[r2SCAN] Rb₆PtGe₂O₂S₆ (P1̄): net magnetic moment μ = 0.00 μB per atom
[Boltzmann equation in the hybrid HSE06, with Ge's mass set to 28.1] ordered Sn₀.₅Ge₀.₁₂₅Si₀.₃₇₅ (P4̄3m), temperature: 300, mass of: Ge, mass: 28.1: ⟨κl⟩ (300 K, BTE, HSE06, one element assigned a different mass) = 72.15 W/(m·K), lattice thermal conductivity along the most conductive direction at 300 K from the Boltzmann transport equation (HSE06, atomic mass of one element changed) = 72.15 W/(m·K), smallest eigenvalue of κ_lat (HSE06, phonon BTE, T = 300 K, one element's mass altered) = 72.15 W/(m·K), lattice thermal conductivity anisotropy ratio κ_max/κ_min at 300 K (BTE, HSE06, one element's mass changed) = 1.00, isotopically pure κ_lat at 300 K (orientational average, phonon BTE, HSE06, mass substitution on one element) = 91.63 W/(m·K), HSE06-BTE average phonon linewidth normalized by frequency at 300 K with mass substitution on one element = 0.12 %
[r2SCAN] indium sesquiselenide (Cm): lightest principal electron mass = 0.21 m₀, effective electron mass mn* in the direction of largest mass = 11.43 m₀, energy separation to the next conduction band at the CBM = 0.18 eV, minimum energy separation to the next conduction band for states near the CBM = 0.15 eV, absolute CBM offset between spin channels = 0.00 eV, mh* along the lightest direction = 0.62 m₀; vs lab value: In2Se3 (phase not stated): electron mass = 0.24 m_e
[r2SCAN] (112)-oriented alpha-monocalcium silicate surface (C2/c): E_vac − E_VBM = 6.23 eV
[r2SCAN+U] La2NiMnO6 (P21/c), (010) surface: E_surf = 1.44 J/m2
[r2SCAN] Mg₂ReC₂ (Pnma): average volume per atom = 13.9 Å³ per atom
[r2SCAN+D4] germanium(II) sulfide (C2/m): net magnetic moment μ = 0.00 μB per atom
[r2SCAN] Sr6CaBi2F10 (I4/mmm), (101) surface: WF = 2.33 eV
[r2SCAN] orthorhombic inverse perovskite Ca₃GeO (Pnma): average volume per atom = 20.9 Å³ per atom; vs lab value: volume = 21.12 Å³/atom (diffraction)
[r2SCAN] Si2ON2 (Cmc21): electron effective mass for density of states calculations = 0.46 m₀, valence-band DOS effective mass = 2.93 m₀, minimum energy separation to the next conduction band for states near the CBM = 1.33 eV, lightest principal electron mass = 0.44 m₀, effective electron mass mn* in the direction of largest mass = 0.50 m₀, absolute CBM offset between spin channels = 0.00 eV
[r2SCAN+U] (110)-oriented CsCuO surface (Cmcm): E_vac − E_VBM = 2.05 eV
[r2SCAN] bismuth platinate pyrochlore: bulk modulus = 199 GPa